When TaC (NaCl type, Fm-3m) is measured, the Debye temperature is 572 K (from elastic constants). When TaC (face centered cubic, Fm-3m) is measured, the Poisson's ratio is 0.24. PET-OMAD-S (machine-learned potential) gives WC-type TaC (P$\bar{6}$m2, No. 187) an elastic constant C$_{44}$ of 96.47 GPa, a Poisson's ratio (Voigt–Reuss–Hill average) of 0.295, a longitudinal sound velocity v$_{l}$ (polycrystalline) of 5.592 km s⁻¹, a shear sound speed (polycrystalline) of 3.015 km s⁻¹ and a Debye temperature Θ$_{D}$ from the average sound velocity of 446.3 K. PET-OMAD-S (machine-learned potential) predicts that KBrF4 (I4/mcm) has an elastic constant C$_{44}$ of 9.53 GPa, a Poisson's ratio (Voigt–Reuss–Hill average) of 0.293, a longitudinal sound velocity v$_{l}$ (polycrystalline) of 3.288 km s⁻¹, a shear sound speed (polycrystalline) of 1.779 km s⁻¹ and a Debye temperature Θ$_{D}$ from the average sound velocity of 226.5 K. In the lab, SiC (3C (β), F-43m) at ambient pressure shows a Poisson's ratio of 0.14. In the lab, SiC (3C, F-43m) at ambient pressure shows a Debye temperature of 1200 K. In the lab, SiC (cubic, F-43m) at ambient pressure shows a longitudinal speed of sound of 11.2 km/s. In the lab, SiC (phase not stated) at ambient pressure shows a transverse speed of sound of 7.6 km/s (macroscopically isotropic). In the lab, SiC (zinc blende (3C, beta), F-43m) at ambient pressure shows a C44 of 256 GPa (quoted earlier experiment). DFT-PBEsol gives 3C-SiC (F-43m) (at 10 GPa) an elastic constant C$_{44}$ of 261.2 GPa, a Poisson's ratio (Voigt–Reuss–Hill average) of 0.198, a longitudinal sound velocity v$_{l}$ (polycrystalline) of 12.44 km s⁻¹, a shear sound speed (polycrystalline) of 7.629 km s⁻¹ and a Debye temperature Θ$_{D}$ from the average sound velocity of 1167 K. PET-OMAD-S (machine-learned potential) predicts that ScCo$_{2}$Si$_{2}$ (I4/mmm, No. 139) has an elastic constant C$_{44}$ of 98.48 GPa, a Poisson's ratio (Voigt–Reuss–Hill average) of 0.256, a longitudinal sound velocity v$_{l}$ (polycrystalline) of 7.241 km s⁻¹, a shear sound speed (polycrystalline) of 4.146 km s⁻¹ and a Debye temperature Θ$_{D}$ from the average sound velocity of 579.8 K. PET-OMAD-S (machine-learned potential) gives Ga2AlN3 (I-4m2) an elastic constant C$_{44}$ of 145.3 GPa, a Poisson's ratio (Voigt–Reuss–Hill average) of 0.264, an estimated Vickers hardness (empirical correlation) of 15.66 GPa, a longitudinal sound velocity v$_{l}$ (polycrystalline) of 7.885 km s⁻¹, a shear sound speed (polycrystalline) of 4.463 km s⁻¹ and a Debye temperature Θ$_{D}$ from the average sound velocity of 662.8 K. Experimentally, YS (Fm-3m) at ambient pressure has a C44 of 30 GPa, a Poisson's ratio of 0.284 (single crystal, isotropic average of ultrasonic single-crystal elastic constants), a longitudinal speed of sound of 5.794 km/s (single crystal, isotropic average of ultrasonic single-crystal elastic constants), a transverse speed of sound of 3.181 km/s (single crystal, isotropic average of ultrasonic single-crystal elastic constants) and a Debye temperature of 358 K (single crystal, calorimetric, low-temperature specific heat). DFT-PBEsol predicts that rock-salt YS (1.5 GPa) has an elastic constant C$_{44}$ of 25.24 GPa, a Poisson's ratio (Voigt–Reuss–Hill average) of 0.298, a longitudinal sound velocity v$_{l}$ (polycrystalline) of 5.983 km s⁻¹, a shear sound speed (polycrystalline) of 3.209 km s⁻¹ and a Debye temperature Θ$_{D}$ from the average sound velocity of 392.8 K. PET-MAD-S 1.6 (machine-learned potential) predicts that GaAl$_{2}$NP$_{2}$ (P3m1, No. 156) has an elastic constant C$_{44}$ of 52.35 GPa, a Poisson's ratio (Voigt–Reuss–Hill average) of 0.258, an estimated Vickers hardness (empirical correlation) of 8.685 GPa, a longitudinal sound velocity v$_{l}$ (polycrystalline) of 7.345 km s⁻¹, a shear sound speed (polycrystalline) of 4.195 km s⁻¹ and a Debye temperature Θ$_{D}$ from the average sound velocity of 540.8 K. MACE-MPA-0 (machine-learned potential) gives ordered PbS$_{0.5}$Se$_{0.5}$ (P3m1, No. 156) an elastic constant C$_{44}$ of 17.58 GPa, a Poisson's ratio (Voigt–Reuss–Hill average) of 0.284, a longitudinal sound velocity v$_{l}$ (polycrystalline) of 2.613 km s⁻¹, a shear sound speed (polycrystalline) of 1.435 km s⁻¹ and a Debye temperature Θ$_{D}$ from the average sound velocity of 154.1 K. SevenNet-0 (machine-learned potential) predicts that Hf$_{2}$CP (R3m, No. 160) has an elastic constant C$_{44}$ of 11.02 GPa, a Poisson's ratio (Voigt–Reuss–Hill average) of 0.412, a longitudinal sound velocity v$_{l}$ (polycrystalline) of 4.224 km s⁻¹, a shear sound speed (polycrystalline) of 1.631 km s⁻¹ and a Debye temperature Θ$_{D}$ from the average sound velocity of 205.2 K. As measured, CdS (P63mc) at ambient pressure has a Poisson's ratio of 0.364 (isotropic average of measured elastic constants) and a longitudinal speed of sound of 4.5 km/s (single crystal, 300 K, piezoelectrically active mode). As measured, CdS (wurtzite, P63mc) at ambient pressure has a transverse speed of sound of 1.84 km/s and a Debye temperature of 215 K (calorimetric, low-temperature limit). DFT-PBEsol predicts that zinc-blende CdS (F$\bar{4}$3m, No. 216) (6 GPa) has an elastic constant C$_{44}$ of 20.17 GPa, a Poisson's ratio (Voigt–Reuss–Hill average) of 0.432, a longitudinal sound velocity v$_{l}$ (polycrystalline) of 4.473 km s⁻¹, a shear sound speed (polycrystalline) of 1.545 km s⁻¹ and a Debye temperature Θ$_{D}$ from the average sound velocity of 184.2 K. PET-OMAD-S (machine-learned potential) gives BeZrSi (P6$_{3}$/mmc, No. 194) an elastic constant C$_{44}$ of 128.1 GPa, a Poisson's ratio (Voigt–Reuss–Hill average) of 0.157, a longitudinal sound velocity v$_{l}$ (polycrystalline) of 7.605 km s⁻¹, a shear sound speed (polycrystalline) of 4.850 km s⁻¹ and a Debye temperature Θ$_{D}$ from the average sound velocity of 654.9 K. In the lab, TiB2 (P6/mmm) shows a C44 of 260 GPa (single crystal, dynamic resonance), a Poisson's ratio of 0.11 (AlB2 type), a longitudinal speed of sound of 11.3 km/s (ceramic, average over several tests, plate impact tests), a transverse speed of sound of 7431 m/s (ceramic) and a Debye temperature of 807 K (calorimetric, low temperature, acoustic modes only convention, low-temperature heat capacity). PET-OMAD-S (machine-learned potential) predicts that hexagonal TiB$_{2}$ has an elastic constant C$_{44}$ of 238.9 GPa, a Poisson's ratio (Voigt–Reuss–Hill average) of 0.118, a longitudinal sound velocity v$_{l}$ (polycrystalline) of 11.17 km s⁻¹, a shear sound speed (polycrystalline) of 7.354 km s⁻¹ and a Debye temperature Θ$_{D}$ from the average sound velocity of 1180 K. DFT-PBEsol predicts that CsCl-type LaCd (Pm$\bar{3}$m, No. 221) (2 GPa) has an elastic constant C$_{44}$ of 40.13 GPa and a Poisson's ratio (Voigt–Reuss–Hill average) of 0.356. DFT-PBEsol gives Heusler ZrNi$_{2}$In (Fm$\bar{3}$m, No. 225) an elastic constant C$_{44}$ of 77.75 GPa, a Poisson's ratio (Voigt–Reuss–Hill average) of 0.329, a longitudinal sound velocity v$_{l}$ (polycrystalline) of 5.175 km s⁻¹, a shear sound speed (polycrystalline) of 2.612 km s⁻¹ and a Debye temperature Θ$_{D}$ from the average sound velocity of 352.6 K. DFT-PBEsol gives rock-salt ScSe (Fm-3m) an elastic constant C$_{44}$ of 23.64 GPa, a Poisson's ratio (Voigt–Reuss–Hill average) of 0.293, a longitudinal sound velocity v$_{l}$ (polycrystalline) of 5.362 km s⁻¹, a shear sound speed (polycrystalline) of 2.902 km s⁻¹ and a Debye temperature Θ$_{D}$ from the average sound velocity of 357.0 K. In experiments on Au (Fm-3m), the C44 is 41.95 GPa (single crystal, 293 K, adiabatic), the plasma energy is 8.45 eV (Drude fit to optical data), the Poisson's ratio is 0.44 (293 K), the longitudinal speed of sound is 3.37 km/s and the transverse speed of sound is 1200 m/s (293 K, hard drawn). DFT (LDA) gives face-centered cubic Au an elastic constant C$_{44}$ of 39.62 GPa, a Drude ħω_p (rms average over x, y and z) of 8.985 eV, a direction-averaged resistivity scaling figure of merit (ρ$_{0λ}$) of 8.309 10⁻¹⁶ Ω m², a Poisson's ratio (Voigt–Reuss–Hill average) of 0.434, a longitudinal sound velocity v$_{l}$ (polycrystalline) of 3.433 km s⁻¹ and a shear sound speed (polycrystalline) of 1.171 km s⁻¹. PET-OMAD-S (machine-learned potential) predicts that HfSnSe$_{4}$ (I$\bar{4}$, No. 82) has an elastic constant C$_{44}$ of 12.01 GPa, a Poisson's ratio (Voigt–Reuss–Hill average) of 0.259, a longitudinal sound velocity v$_{l}$ (polycrystalline) of 2.000 km s⁻¹, a shear sound speed (polycrystalline) of 1.141 km s⁻¹ and a Debye temperature Θ$_{D}$ from the average sound velocity of 120.8 K. In experiments on ScB2 (P6/mmm) at ambient pressure, the Debye temperature is 790 K (calorimetric). PET-OMAD-S (machine-learned potential) gives AlB2-type ScB$_{2}$ (P6/mmm, No. 191) (20 GPa) an elastic constant C$_{44}$ of 233.2 GPa, a Poisson's ratio (Voigt–Reuss–Hill average) of 0.155, a longitudinal sound velocity v$_{l}$ (polycrystalline) of 11.69 km s⁻¹, a shear sound speed (polycrystalline) of 7.470 km s⁻¹ and a Debye temperature Θ$_{D}$ from the average sound velocity of 1178 K. PET-MAD-S 1.6 (machine-learned potential) predicts that ScAlAs$_{2}$ (P3m1, No. 156) has an elastic constant C$_{44}$ of 5.13 GPa, a Poisson's ratio (Voigt–Reuss–Hill average) of 0.408, a longitudinal sound velocity v$_{l}$ (polycrystalline) of 4.656 km s⁻¹, a shear sound speed (polycrystalline) of 1.836 km s⁻¹ and a Debye temperature Θ$_{D}$ from the average sound velocity of 209.9 K. PET-OMAD-S (machine-learned potential) gives TaIrCo$_{2}$ (P4/mmm, No. 123) an elastic constant C$_{44}$ of 200.1 GPa, a Poisson's ratio (Voigt–Reuss–Hill average) of 0.262, a longitudinal sound velocity v$_{l}$ (polycrystalline) of 5.544 km s⁻¹, a shear sound speed (polycrystalline) of 3.149 km s⁻¹ and a Debye temperature Θ$_{D}$ from the average sound velocity of 447.0 K. PET-OMat-S (machine-learned potential) predicts that Ga$_{2}$AlPAs$_{2}$ (I$\bar{4}$m2, No. 119) has an elastic constant C$_{44}$ of 52.07 GPa, a Poisson's ratio (Voigt–Reuss–Hill average) of 0.243, an estimated Vickers hardness (empirical correlation) of 6.220 GPa, a longitudinal sound velocity v$_{l}$ (polycrystalline) of 5.354 km s⁻¹, a shear sound speed (polycrystalline) of 3.120 km s⁻¹ and a Debye temperature Θ$_{D}$ from the average sound velocity of 363.9 K. Measurements on Ba (Im-3m) find a C44 of 10 GPa (bcc) and a Poisson's ratio of 0.28 (A2, 298 K). DFT-PBEsol gives bcc Ba an elastic constant C$_{44}$ of 11.37 GPa and a Poisson's ratio (Voigt–Reuss–Hill average) of 0.220. DFT (r2SCAN) gives ZnLa (Pm$\bar{3}$m, No. 221) (in the MgLa lattice) an elastic constant C$_{44}$ of 19.94 GPa, a Drude ħω_p (rms average over x, y and z) of 3.823 eV, a direction-averaged resistivity scaling figure of merit (ρ$_{0λ}$) of 14.94 10⁻¹⁶ Ω m², a Poisson's ratio (Voigt–Reuss–Hill average) of 0.182, a longitudinal sound velocity v$_{l}$ (polycrystalline) of 2.950 km s⁻¹ and a shear sound speed (polycrystalline) of 1.840 km s⁻¹. rSCAN predicts that TiNiGe half-Heusler has an elastic constant C$_{44}$ of 104.2 GPa, a Poisson's ratio (Voigt–Reuss–Hill average) of 0.255, a longitudinal sound velocity v$_{l}$ (polycrystalline) of 6.535 km s⁻¹, a shear sound speed (polycrystalline) of 3.746 km s⁻¹ and a Debye temperature Θ$_{D}$ from the average sound velocity of 505.5 K.